Computed values

BiSbTe5 (Cm, #8) by rev-vdW-DF2 → Sb2Te5–Bi2Te5 mixing energy (C2/m endmembers as reference) 1.292 meV atom⁻¹
Co2In2Ni (R3m, #160) by r²SCAN → net magnetization 0.73 μB/atom
La3OSn (Pm-3m, #221) by GGA-PBEsol → incompressibility 79 GPa
ordered GaP0.5As0.5 (P3m1, #156), -0.5% biaxial strain in the (0001) plane by SevenNet-0 (machine-learned potential) → V/N 22.1 Å3/atom
ordered Ge0.5Si2.5C (P3m1, #156) by MACE-MPA-0 (machine-learned potential) → ΔH_f 0.29 eV/atom
CsKRb2Li4Te4 (I4mm) by rev-vdW-DF2 (remark: doubtful) → harmonic mean of the directional hole effective masses 0.798 m₀
CoSiTi (P-62m, #189), +2.4% uniaxial strain along [11-20] by HSE → calculated energy band gap 0.00 eV
AlGaIn2P4 (P3m1, #156) by HSE (remark: without LO-TO splitting) → highest Γ-point phonon frequency 443 1/cm
GaI2InTe2 (P1, #1) by HSE06+D3(BJ) → largest normal-mode wavenumber at the simulation cell's Brillouin-zone center 247.9 1/cm, InTeI–GaTeI mixing energy (C2/m endmembers as reference) 9.634 meV atom⁻¹
SnZn4Te2Se3 (Cm) by r²SCAN → static k value 12.3
LiGeP (P3m1) by GGA-PBEsol (remark: without LO-TO splitting) → highest Γ-point phonon frequency 363 1/cm
Cd3MgS2Te2 (Fmm2, #42) by GGA-PBEsol → incompressibility 48 GPa
beta-BeO, +1% biaxial strain in the (110) plane by HSE → calculated minimum direct band gap 8.906 eV; vs experiment: unstrained BeO (wurtzite, P63mc): band gap 10.6 eV
BiLuO8V2 (I-4m2, #119) by DFT-LDA → harmonic mean of the directional hole effective masses 1.243 m₀, Voigt–Reuss–Hill shear modulus 47.86 GPa, polycrystalline Young's modulus (Hill) 129.5 GPa, largest normal-mode wavenumber at the simulation cell's Brillouin-zone center 883.7 1/cm, Poisson's ratio from the Hill-averaged bulk and shear moduli 0.352, polycrystalline longitudinal sound velocity 5.657 km/s
w-BN (P63mc, #186), +1.2% uniaxial strain along [11-20] by GGA-PBEsol → ΔE vs. the undeformed cell 2.361 meV atom⁻¹, stress along the uniaxial loading direction (positive for tension) 10.72 GPa
CdHgZn2TeSe3 (Cm) by Stillinger-Weber (force field) → incompressibility 60 GPa